## In7PAs2Sb4 [R3m]
PET-OMAD-S (machine-learned potential) results
bulk modulus: 46 GPa

## GaMgCr₄ [P4/nmm], keeping the Cr₄AlGa lattice
PET-OMat-S (machine-learned potential) results
bulk modulus: 173 GPa

## Co₂MoTa [P2₁/m]
MACE-MPA-0 (machine-learned potential) results
bulk modulus: 239 GPa

## AlPd₄La [Cmmm]
r2SCAN meta-GGA results
bulk modulus: 132 GPa

## Ge₆Si₃C [I4̄m2]
PET-OMat-S (machine-learned potential) results
bulk modulus: 77 GPa

## Ag₂Nb [Immm], keeping the NbPt₂ lattice
MACE-MPA-0 (machine-learned potential) results
bulk modulus: 201 GPa

## AgLiSr₂P₂ [Pmm2]
DFT (PBEsol) results
bulk modulus: 54 GPa

## hexagonal SnMn₃ [P6₃/mmc], 2 GPa
DFT (PBEsol) results
bulk modulus: 181 GPa
experiment: SnMn3 (hexagonal kagome, antiferromagnetic, P63/mmc) at ambient pressure: bulk modulus 64.5 GPa (single crystal, 300 K, resonant ultrasound spectroscopy)

## PtCoCa₂N [P4/mmm]
r2SCAN meta-GGA results
bulk modulus: 98 GPa

## InCuSiTe₄ [I4̄]
MACE-MPA-0 (machine-learned potential) results
bulk modulus: 28 GPa

## Al₂MoNb₃C₂ [P3m1]
PET-OMat-S (machine-learned potential) results
bulk modulus: 167 GPa

## Al3MoRu2 [P4/mmm], on the lattice of Ti3MoRu2
SevenNet-0 (machine-learned potential) results
bulk modulus: 129 GPa

## HfSb [P213]
DFT (PBEsol) results
bulk modulus: 121 GPa

## Cd₂TaTi₃C₂ [P3m1]
DFT (PBEsol) results
bulk modulus: 137 GPa

## SnAuNi₂ [Amm2]
SevenNet-0 (machine-learned potential) results
remark: doubtful: it relaxed to a cell whose proportions differ from the given one's by over 8%
bulk modulus: 118 GPa

## Co₅Zr [F4̄3m]
MACE-MPA-0 (machine-learned potential) results
bulk modulus: 184 GPa

## ZnSm₂Si [P4/mmm]
SevenNet-0 (machine-learned potential) results
bulk modulus: 61 GPa

## ordered InTe₀.₂₅Se₀.₂₅S₀.₅ [P1]
MACE-MPA-0+D3(BJ) (machine-learned potential) results
bulk modulus: 26 GPa

## Cu₃PbTe₂Se₂ [Fmm2]
SevenNet-l3i5 (machine-learned potential) results
bulk modulus: 46 GPa

## Al₄P₃Bi [I4̄2m]
SOGGA11 results
bulk modulus: 76 GPa

## SnMgAg₂STe₃ [Cc], keeping the Ag₂CdSnSTe₃ lattice
DFT (PBEsol) results
bulk modulus: 41 GPa

## Al₆Ge₅ [R3̄c]
MACE-MPA-0 (machine-learned potential) results
bulk modulus: 72 GPa

## C₄₄H₃₄N₂Se₆ [P1̄]
rVV10 results
bulk modulus: 13 GPa

## InAgSr₆ [I4/mmm]
MACE-MPA-0 (machine-learned potential) results
bulk modulus: 17 GPa